First-principles data

When Li₂SnF₆ (#162) (same cell size and shape as Li₂PbF₆) is calculated with revTPSS, the calculated minimum vertical band gap is 5.356 eV.
When Rb₂HfCl₄Br₂ (#87) is calculated with hybrid DFT (HSE06), the calculated minimum vertical band gap is 5.118 eV.
When RbCd₂BO₃Br₂ (#155) (same cell size and shape as RbZn₂BO₃Br₂) is calculated with hybrid DFT (HSE06), the calculated minimum vertical band gap is 4.765 eV.
We ran QSGW on CaTe (#194) (optimized at 1.5 GPa, initially NiAs-type) and found that its calculated minimum vertical band gap is 3.876 eV.
When GaB2P3 (P3m1) is calculated with B3PW91, the calculated minimum vertical band gap is 2.507 eV.
We ran GLLB-SC on InP (#136) and found that its calculated minimum vertical band gap is 1.595 eV. Experiment gives InP (F-43m) a band gap of 1.3 eV (300 K).
When ordered Si₀.₅Ge₀.₂₅Sn₀.₂₅ (#156) (at 0.5 gigapascals) is calculated with hybrid DFT (HSE06) (remark: doubtful), the calculated minimum vertical band gap is 0.318 eV.
We ran hybrid DFT (HSE06) on Na₂CaHfTe₄ (#10) (at 8 gigapascals) and found that its calculated minimum vertical band gap is 0.447 eV.
We ran WC on cubic BP and found that its calculated minimum vertical band gap is 3.406 eV. In the lab, BP (F-43m) shows a smallest direct gap of 4.25 eV (film, photo- and electroreflectance).
When RbZn₂BO₃Cl₂ (#155) (at 1.5 gigapascals) is calculated with DFT-PBEsol, the calculated minimum vertical band gap is 4.262 eV.
When CaMgSbH (#129) is calculated with TPSSh, the calculated minimum vertical band gap is 1.579 eV.
When ordered Ga₀.₂₅Al₀.₇₅N (#215) (biaxial ε_∥ = +1.5%, (111) plane) is calculated with DFT-PBEsol, the calculated minimum vertical band gap is 3.093 eV. When Ga0.25Al0.75N (alloy, wurtzite, P63mc) is measured, the band gap is 5.25 eV (film, 300 K, deep-UV photoluminescence).
When Pb2BiNbO6 (C2/m) is calculated with WC, the calculated minimum vertical band gap is 1.778 eV.
When HgSiN2 (I-42d) is calculated with DD-RSH-CAM, the calculated minimum vertical band gap is 2.638 eV.
When CaPbTe2 (R-3m) is calculated with evGW0@r2SCAN, the calculated minimum vertical band gap is 2.309 eV.
We ran hybrid DFT (HSE06) on Na₂MgSiSe₄ (#121) and found that its calculated minimum vertical band gap is 3.311 eV.
When In3Ga3P4Sb2 (P3m1) (+4.5% shear strain between [11-20] and [1-100]) is calculated with HISS+SOC (remark: doubtful: the gap is so narrow that the bands may be crossed or inverted), the calculated minimum vertical band gap is 0.043 eV.
We ran PBE0 on pyrochlore Lu2Zr2O7 (Fd-3m) and found that its calculated minimum vertical band gap is 4.806 eV.
We ran hybrid DFT (HSE06) on Lu₂BiAsO₈ (#5) (same cell size and shape as Lu₂BiSbO₈) and found that its calculated minimum vertical band gap is 2.895 eV.
When CsGaS₂ (#5) is calculated with DD-PBE0, the calculated minimum vertical band gap is 5.342 eV.
When YCd₂SbO₆ (#146) (same cell size and shape as YCd₂BiO₆) is calculated with hybrid DFT (HSE06), the calculated minimum vertical band gap is 3.225 eV.
We ran mBEEF on chalcopyrite ZnSiN₂ (at 15 gigapascals) and found that its calculated minimum vertical band gap is 4.109 eV.
When ordered Ca₂CdSb₀.₅As₀.₅Bi (#8) is calculated with RS-DDH, the calculated minimum vertical band gap is 0.662 eV.
We ran DFT-PBEsol on CsK₂Cl₃ (#164) and found that its calculated minimum vertical band gap is 4.947 eV.
When MgCdZn2S4 (I-42m) (on the lattice of MgCdZn2Se4) is calculated with hybrid DFT (HSE06), the calculated minimum vertical band gap is 2.620 eV.
We ran r2SCAN+D3(BJ) on BaBi₂O₄ (#12) (biaxial ε_∥ = +2.4%, (100) plane) and found that its calculated minimum vertical band gap is 3.056 eV.
When CaS₃ (#41) (biaxial ε_∥ = -2.25%, (001) plane) is calculated with r2SCAN+D3(BJ)-ATM, the calculated minimum vertical band gap is 1.173 eV.
We ran DFT (r2SCAN) on CaAgAsO₄ (#63) and found that its calculated minimum vertical band gap is 2.778 eV.
When ordered Hf₀.₅Ti₀.₅SiO₄ (#21) (-1.5% [010] uniaxial strain) is calculated with DD-PBE0, the calculated minimum vertical band gap is 4.770 eV.
When HgN₂ (#12) is calculated with DFT-PBEsol (remark: doubtful), the calculated minimum vertical band gap is 1.093 eV.
We ran B3LYP on BaSiP2O8 (C2/m) (-2% uniaxial strain along [010]) and found that its calculated minimum vertical band gap is 7.734 eV.
We ran HLE16 on Sr₂AlSbO₆ (#87) and found that its calculated minimum vertical band gap is 2.281 eV.